{"compound": "Li2CrO3", "space_group": "P21/m, No. 11", "method": "r²SCAN+U", "volume [A^3/atom]": 10}
{"compound": "LuZr4Pb3Se", "space_group": "P-31m", "method": "r2SCAN meta-GGA", "volume [A^3/atom]": 23}
{"compound": "WRuSn", "space_group": "F-43m, No. 216", "method": "r²SCAN+rVV10", "volume [A^3/atom]": 19}
{"compound": "Ba2AuIrO6", "space_group": "I4/m", "method": "r2SCAN meta-GGA", "volume [A^3/atom]": 14}
{"compound": "SbAs (antimony arsenide)", "space_group": "Imm2, No. 44", "method": "r²SCAN+rVV10", "volume [A^3/atom]": 26, "experiment": "SbAs (R-3m): volume = 25.35 Å³/atom (diffraction)"}
{"compound": "MnFeTeO6", "space_group": "P42nm", "method": "r²SCAN+U", "volume [A^3/atom]": 11}
{"compound": "CaLuScO4", "space_group": "Cmc21", "method": "DFT (PBEsol)", "volume [A^3/atom]": 12}
{"compound": "Mg2Ni3O8", "space_group": "C2/m, No. 12", "system": "non-spin-polarized", "method": "r²SCAN+U", "volume [A^3/atom]": 10}